[RPBE] AuAgPd2 [R3m], (0001) slab: adsorption energy of CO by RPBE = -0.08 eV, adsorption energy of COOH by RPBE = 0.20 eV, adsorption energy of CO less that of COOH by RPBE = -0.28 eV
[r2SCAN] InNiMg [Fddd], (111) slab, NM calculation: work function = 4.2 eV
[HSE06 with spin-orbit coupling where it matters, at 300 K] ZnBa2O3 [C2/c]: density-of-states mass of the electrons in HSE06 = 0.37 mₑ
[HSE06] SbI3Cl8 [P-1]: calculated least direct gap = 2.21 eV, calculated band gap with spin-orbit coupling = 2.13 eV
[r2SCAN] MgSbF5 [P21/c], (001) surface: surface energy = 0.5 J/m2
[G₀W₀@r2SCAN] PbNiB2O6 [R-3], start: r²SCAN: band gap by G0W0 from r2SCAN = 2.67 eV, least direct gap within one spin by G0W0 from r2SCAN = 2.76 eV, splitting of the conduction edge between the spins by G0W0 from r2SCAN = 0.00 eV, splitting of the valence edge between the spins by G0W0 from r2SCAN = 0.00 eV
[r2SCAN+rVV10] GaNbZr [P6_3/mmc], (10-10) slab: work function = 3.8 eV
[r2SCAN+rVV10] CuYTe2 [P2/m], (100) slab: semilocal electron affinity = 4.72 eV, semilocal ionisation energy = 5.06 eV
[r2SCAN+rVV10] CoSc3C4 [Immm]: volume = 11 Å³/atom [observed: volume = 11.11 Å³/atom (293 K, diffraction)]
[r2SCAN] RbMoO6As [Fddd], (111) slab: surface energy = 0.3 J/m2
[r2SCAN] Ta5Ge3 [I4/mcm], (114) surface: surface energy = 2.2 J/m2
[r2SCAN+rVV10] YSrF5 [C2/c]: formation energy = -4.4 eV/atom